Computed values

When orthorhombic InBiAg2S4 (Pmn21) is calculated with r²SCAN+rVV10, the field gradient Vzz (Ag) is -4.06 ×10²¹ V/m², the field gradient's asymmetry (Ag) is 0.80, the field gradient Vzz (Bi) is -12.3 ×10²¹ V/m², the field gradient's asymmetry (Bi) is 0.04, the quadrupole coupling size (Bi) is 125 MHz and the highest NQR line (Bi) is 20.9 MHz.

When orthorhombic GaLaSr (Pnma) is calculated with r²SCAN, the volume is 33 Å³ per atom.

We ran r²SCAN on 39H-silicon carbide and found that its elastic constant (C11) is 524 GPa, its elastic constant (C12) is 110 GPa, its elastic constant (C13) is 51.3 GPa, its elastic constant (C33) is 575 GPa, its elastic constant (C44) is 173 GPa and its elastic constant (C14) is -4.4 GPa.

When TlMoHCl6 (P1) is calculated with r²SCAN+U+rVV10, the distance to the next valence band of its spin is 0.11 eV.

We ran r²SCAN+rVV10 on C14H10O2N2Cl2 (P-1) and found that its volume is 11 Å³ per atom. Experimentally, it has a volume of 10.95 Å³/atom (296 K, diffraction).

When C10H15N3O2 (P2/c) is calculated with r²SCAN+rVV10, the hole mass (at 13° from c) is 1.2 m_e and the hole mass (at 13° from the normal to the bc plane) is 3.9 m_e.

We ran r²SCAN+U on triclinic Mn2Li2Si4O11 (P-1) and found that its nearest neighbours (Si–O) is 1.59 Å, its nearest neighbours (Li–O) is 1.96 Å and its nearest neighbours (Mn–O) is 2.08 Å.

We ran r²SCAN on orthorhombic Ni2Mg3Tb2 (Cmmm) (remark: 4f levels left out) and found that its calculated band gap is 0.0 eV.

We ran r²SCAN on monoclinic Zn2Ca4Sr (P21/m) and found that its net moment is 0.0 μB per atom.

When Rb4NpPu3S8 (R-3m) is calculated with r²SCAN+rVV10, the calculated band gap is 0.6 eV.

We ran r²SCAN on rhombohedral Hf3Li4S8 (R-3m) and found that its mean electron mass is 0.72 electron masses.

We ran r²SCAN+rVV10 on orthorhombic K2AsTe2 (Pnma) and found that its hole mass (along b) is 0.27 m_e, its hole mass (along a) is 2.9 m_e and its hole mass (along c) is 3.2 m_e.

When orthorhombic C8H2Cl2N2O2 (Pnma) is calculated with r²SCAN+rVV10, the hole mass (along c) is 3.9 m_e, the hole mass (along b) is 8.4 m_e and the hole mass (along a) is 18 m_e.

We ran r²SCAN on monoclinic NpNiTlS3 (P21/m) and found that its electrons per atom (filled shells, Np 5f) is 4.0, its band centre from the Fermi level (filled shells, Np 5f) is -0.99 eV, its electrons per atom (filled shells, S 3p) is 4.6 and its band centre from the Fermi level (filled shells, S 3p) is -3.41 eV.

When AgCuNpCl6 (P-31c) is calculated with r²SCAN+U+rVV10, the net moment is 0.3 μB per atom.

When tetragonal Hg2SiTe4 (I-42m) is calculated with HSE06, the calculated least direct gap is 1.46 eV, the calculated band gap with spin-orbit coupling is 1.16 eV and the calculated least direct gap with spin-orbit coupling is 1.16 eV.